Computed values

compound, space group, method, remark, highest phonon wavenumber at q = 0 (without LO–TO splitting) [cm-1], lab value
Ag2Mo2O7, P-1, r2SCAN, without LO-TO splitting, 923, "highest zone-centre phonon 913 cm⁻¹ (powder, Raman)"
monoclinic MgCuLaS3, #11, r2SCAN, without LO-TO splitting, 312, -
tetragonal Bi2Sr4O, #139, r2SCAN+rVV10, has imaginary modes; without LO-TO splitting, 290, -
monoclinic LiGeSbO5, #15, r2SCAN, has imaginary modes; without LO-TO splitting, 871, -
tetragonal Bi2Pt4Ti3Sb2, #121, r2SCAN, without LO-TO splitting, 263, -
monoclinic PdS2, #12, r2SCAN+rVV10, without LO-TO splitting, 448, "PdS2 (Pbca): highest zone-centre phonon 482 cm⁻¹ (film, 10 nm, polarized Raman)"
Si3As4, P-43m, r2SCAN, without LO-TO splitting, 431, -
Cs2Pt3Se4, Fmmm, r2SCAN+rVV10, without LO-TO splitting, 239, -